With rVV10, we obtain for orthorhombic C2H6Br5SeTa (No. 36) a formation energy of -0.60 eV/atom. Calculations on monoclinic Ta3Nb2VAs3P3 (No. 5) (uniaxially strained by +4.5% along [001]) with r2SCAN yield a lattice constant a of 4.772 Å, a lattice constant b of 11.36 Å, a lattice constant c of 7.860 Å, a density of 9.109 g/cm³, a mean distance to the nearest neighbour of 2.535 Å and a shortest distance from As to its first shell of neighbours of 2.547 Å. With HSE06, we obtain for Mn2IrO4 (Cmmm) a magnetic moment of 1.29 μB/atom. With PBEsol, we obtain for rhombohedral titanium molybdenum carbide Ti3MoC4 (No. 166) a lowest optical phonon at the zone centre (negative if imaginary) of 128.2 cm⁻¹. Calculations on Pb3Zn4S7 (Cm) with r2SCAN yield a volume of 24.9 Å³/atom. With vdW-DF-cx, we obtain for tetragonal palladium nickel antimonide Pd5Ni2Sb (No. 139) a magnetic moment of 0.16 μB/atom. With LDA, we obtain for stannite Cu2MnSnS4 (No. 121) a magnetic moment of 0.60 μB/atom. When Cu2MnSnS4 (I-42m) is measured, the saturation moment per atom is 0.5875 μB (in a saturating field, 1.4 K, vibrating-sample magnetometry). Calculations on tetragonal VMnAl2 intermetallic (No. 123) ((001) biaxial strain, ε = +1.5%) with HSE06 yield a density of states within about 0.2 eV of the Fermi level of 0.440 states/eV per atom, a spin polarisation near the Fermi level of -40.00 % and a largest spin moment on one atom of 3.318 μB.